Simulation summary

Compound, Space group, System, lab value, Functional, Remark, Result
AgCuCl2, "P4/mmm, No. 123", -, -, PW91, -, volume 20 Å3/atom
Cs5LiS3, "P-62m, No. 189", external pressure of 2 GPa, -, HSE06@PBE, -, calculated bandgap energy 2.3 eV
Cs2LiInCl6, "Fm-3m, No. 225", -, "Cs2LiInCl6 (R-3m): highest zone-centre phonon = 321 cm⁻¹ (powder, Raman)", PBE, without LO-TO splitting, highest phonon wavenumber at q = 0 (without LO–TO splitting) 260 1/cm
BaPb2Sn3O9, "P4/mmm, No. 123", uniaxial strain ∥ [110]: +3%, -, PBEsol, -, lattice parameter a 4.137 angstrom; lattice constant c 12.19 angstrom; crystal density 8.376 g/cm³; mean distance to the closest neighbouring atom 2.211 angstrom; shortest O–neighbor distance in the first coordination shell 2.019 angstrom; longest O bond length in the first coordination shell 2.069 angstrom
SnBi4Te7, "P-3m1, No. 164", biaxially strained by +0.75% in the (0001) plane, -, rev-vdW-DF2, -, volume 35 Å3/atom
AgAl, "P-6m2, No. 187", biaxially strained by +2.4% in the (0001) plane, -, PBEsol, -, DOS within ~0.2 eV of EF 0.256 states/eV per atom; mean Fermi velocity ⟨vF⟩ 9.675 10⁵ m/s; total energy per atom referenced to zero strain 10.18 meV atom⁻¹; average of the two in-plane principal stresses (tension taken as positive) 3.829 GPa
HfZrSi3, "Cc, No. 9", biaxially strained by -2.4% in the (001) plane, -, PBE, -, DOS within ~0.2 eV of EF 0.469 states/eV per atom; total energy per atom referenced to zero strain 7.861 meV atom⁻¹; average of the two in-plane principal stresses (tension taken as positive) -3.027 GPa
ZrVN2, "P4/mmm, No. 123", -, -, MACE-MPA-0 (machine-learned potential), -, volume 11 Å3/atom
Zn3GeSe4, -, freestanding sheet, -, PBE, -, mean distance to the closest neighbouring atom 2.555 angstrom; thickness excluding van der Waals radii 1.423 angstrom; lattice parameter a 7.095 angstrom; Zn-site bond length averaged over the 4 nearest neighbours 2.532 angstrom
SiGe, "P3m1, No. 156", -, -, WC, -, calculated min. direct gap 0.561 eV
BaSrZrHfO6, "F-43m, No. 216", -, -, LAK, -, volume 15 Å3/atom
tetragonal BaFe2As2, I4/mmm, +1.6% uniaxial strain along [001], unstrained BaFe2As2 (I4/mmm): a = 3.963 Å, PBEsol, -, lattice parameter a 3.881 angstrom; lattice constant c 12.55 angstrom; crystal density 7.007 g/cm³; mean distance to the closest neighbouring atom 2.501 angstrom; shortest Ba–neighbor distance in the first coordination shell 3.352 angstrom; longest Ba bond length in the first coordination shell 4.351 angstrom
CsCl-type CoSi, -, -, -, LDA, doubtful: it includes the strain energy of another functional's geometry, structural energy difference relative to the P213 form 215.4 meV atom⁻¹
CrNiTe2, P-3m1, -, -, PBEsol, -, volume 19 Å3/atom
KBi2, "Fd-3m, No. 227", -, -, r2SCAN, -, volume 36 Å3/atom
33R-SiC, -, uniaxial strain ∥ [1-100]: +1%, -, Tersoff (force field), -, "total energy per atom referenced to zero strain 1.445 meV atom⁻¹; uniaxial stress (+ tensile, − compressive) 4.465 GPa"
Ti4W3IrSi8, "Pm, No. 6", -, -, r2SCAN, -, volume 14 Å3/atom
Zr2CS MAX phase, -, biaxially strained by +2.4% in the (11-20) plane, -, PW91, -, DOS within ~0.2 eV of EF 0.209 states/eV per atom
PbZnSSe, R3m, -, -, PBE, -, average electron effective mass 0.29 m0
SnSi4C, P3m1, -0.8% biaxial strain in the (0001) plane, -, MACE-MPA-0 (machine-learned potential), doubtful: it relaxed to a cell whose proportions differ from the given one's by over 8%, total energy per atom referenced to zero strain 0.219 meV atom⁻¹; average of the two in-plane principal stresses (tension taken as positive) -0.215 GPa
RhCo3, "Cmmm, No. 65", -, -, PBE, -, formation energy per atom 0.1 eV/atom
KCl, -, -, band gap = 8.4 eV (direct), PBE, -, calculated bandgap energy 5.0 eV
W3TaSe6Te2, "P-6m2, No. 187", -, -, optB88-vdW, -, volume 23 Å3/atom
Al2SeS, "P-6m2, No. 187", biaxially strained by +4.5% in the (0001) plane, -, PBE+D3(BJ), -, hole effective mass (harmonic mean over directions) 0.459 m0; total energy per atom referenced to zero strain 32.58 meV atom⁻¹; average of the two in-plane principal stresses (tension taken as positive) 4.776 GPa